Crystal  Symmetry  Case  measured  Method  Remark  Result
MnPtCo3Ni3  Amm2  -  -  DFT-PBEsol  -  heat of formation -0.01 eV per atom
triclinic Ni2Rh4WTa  P1  -  -  GAM  doubtful: it includes the strain energy of another functional's geometry  energy difference ΔE with respect to the Amm2 ordered configuration 4.156 meV atom⁻¹
PtSbSe  P213  -  -  DFT-r2SCAN  -  mean atomic volume 21.7 Å3/atom
tetragonal Al2Ti  I41/amd  -0.75% isotropic strain within the (001) plane  -  PBEsol+DMFT  -  max. long-lived d moment (PM state) 0.097 μB; largest equal-time local magnetic moment of any d shell 1.652 μB; quasiparticle mass renormalisation 1.146
monoclinic PtHfSe2Te2  C2/m  -  -  r²SCAN+rVV10  doubtful: it includes the strain energy of another functional's geometry  heat of formation -0.78 eV per atom
MnO2  Pnnm  +1.5% biaxial strain in the (001) plane  -  DFT (LDA)  -  magnetic moment per atom 0.00 μB/atom
orthorhombic AlScGa4Y2N8  Amm2  -  -  DFT (LDA)  doubtful: it includes the strain energy of another functional's geometry  heat of formation -1.11 eV per atom
trigonal Y3As2Bi  P-3m1  P3m1 atomic arrangement with 17% mixed pairs  -  DFT-r2SCAN  -  mean atomic volume 26.8 Å3/atom
Al4Nb3C6  R-3m  -  -  DFT-r2SCAN  -  ρ_calc 5.205 g/cm³; mean NN distance 2.066 Å; unit-cell parameter a 3.257 Å; c-axis lattice parameter 47.77 Å; average Nb-site bond length (6 nearest neighbors) 2.280 Å
monoclinic Ge3Sn3Se5Te  C2/m  -  -  PET-OMAD-S (machine-learned potential)  -  heat of formation -0.29 eV per atom
cubic Al6Ba4O12Se  I-43m  -  -  mBJ  -  effective mass of electrons 0.50 m₀
orthorhombic PbH3BrClF  Pnma  -  -  r²SCAN+D3(BJ)  -  ρ_calc 3.891 g/cm³; mean NN distance 1.929 Å; unit-cell parameter a 10.62 Å; cell length b 6.938 Å; c-axis lattice parameter 7.984 Å; average Pb-site bond length (3 nearest neighbors) 1.737 Å
monoclinic Nb13CuO33  C2/m  +3% isotropic strain within the (100) plane  unstrained Nb13CuO33 (C2/m): volume 14.04 Å³/atom (294 K, diffraction)  PET-MAD-S 1.6 (machine-learned potential)  -  mean atomic volume 14.7 Å3/atom
TlPbGeO3F  P-6m2  -  -  r²SCAN0  -  calculated direct band gap 4.921 eV
Ag3GeF7  R3m  -  -  BEEF-vdW  doubtful: it includes the strain energy of another functional's geometry  heat of formation -1.63 eV per atom
monoclinic SnZn2As3  Cm  Cm ordering  -  DFT-HSE06  -  DOS within ~0.4 eV of E_F 0.314 states/eV per atom
Rb3CoH6  Fm-3m  -  -  MS2  -  mean atomic volume 15.5 Å3/atom
tetragonal Mn2N  P42/mnm  -  -  DFT-r2SCAN  -  magnetic moment per atom 1.92 μB/atom
trigonal Pt4S3SeTe4  P3m1  -  -  vdW-DF2  -  calculated bandgap energy 0.00 eV
NiAs-type CrS  P63/mmc  fixed TiS cell  -  DFT-r2SCAN  -  v_t (polycrystal) 3.375 km/s; θ_D^el 438.8 K
CoAgCu3  R3m  -3% biaxial strain in the (0001) plane, other dimensions held  -  EAM (force field)  -  E_strained − E_unstrained 21.21 meV atom⁻¹; mean in-plane stress (negative in compression) -9.406 GPa
tetragonal Al4NiCoRh2  P4mm  -  -  HSE12  -  magnetic moment per atom 0.18 μB/atom
orthorhombic B2Al3As4Sb  Imm2  -  -  revPBE0  -  calculated bandgap energy 1.63 eV
Hg5CrNi2O8  P4/mmm  -  -  MS-B86bl  -  DOS within ~0.4 eV of E_F 0.179 states/eV per atom; spin polarization P close to the Fermi level 3.23 %; max. atomic spin moment m_s 2.855 μB